Calculated properties

LaCdRbF6 (P312)
functional: r2SCAN+D3(BJ)-ATM
remark: doubtful: it includes the strain energy of another functional's geometry
heat of formation: -3.37 eV atom⁻¹

3R-niobium disulfide
functional: r2SCAN+D3(BJ)
lattice constant a: 3.332 Å
c-axis lattice parameter: 18.19 Å
ρ_calc: 4.473 g/cm3
average nearest-neighbor distance: 2.472 Å
shortest Nb–neighbor distance in the first coordination shell: 2.470 Å
distance from niobium to the furthest atom in its first coordination sphere: 2.474 Å
measured: a = 3.329, c = 17.91 Å (3-layer polytype), density = 4.4 g/cm³ (rhombohedral, 298 K)

NiPt5Cu4Ga2 (C2/m)
functional: r²SCAN
density of electronic states g(E) within roughly 0.4 eV on either side of the Fermi level: 0.424 states/eV per atom
maximum zone-centre vibrational frequency of the computational cell: 236.7 cm⁻¹
enthalpy of mixing ΔH_mix from the Cmmm end members Ni3Cu2Ga and Pt3Cu2Ga: -2.561 meV atom⁻¹

Mg2B (P-3m1)
functional: GGA-PBEsol
remark: without LO-TO splitting
top zone-centre optical mode: 760 cm⁻¹

ordered Ta0.5Nb0.5Pt (C2/m), (001) in-plane biaxial strain of +2.4%, no out-of-plane cell relaxation
functional: PET-MAD-S 1.6 (machine-learned potential)
lowest zone-centre optic mode frequency (negative when imaginary): 59.63 cm⁻¹

chalcopyrite copper indium sulfide (I-42d)
functional: vdW-DF2
heat of formation: -0.62 eV atom⁻¹
measured: formation enthalpy = -222 kJ/mol (give or take 0.034, from 902 to 1,110 K, by Knudsen-cell mass spectrometry)

Mn3HgSTe3 (Amm2), lattice parameters set to HgZn3STe3 values
functional: r²SCAN
lowest zone-centre optic mode frequency (negative when imaginary): 12.92 cm⁻¹

Ag5Pt (P4/mmm)
functional: WC
density of electronic states g(E) within roughly 0.2 eV on either side of the Fermi level: 0.350 states/eV per atom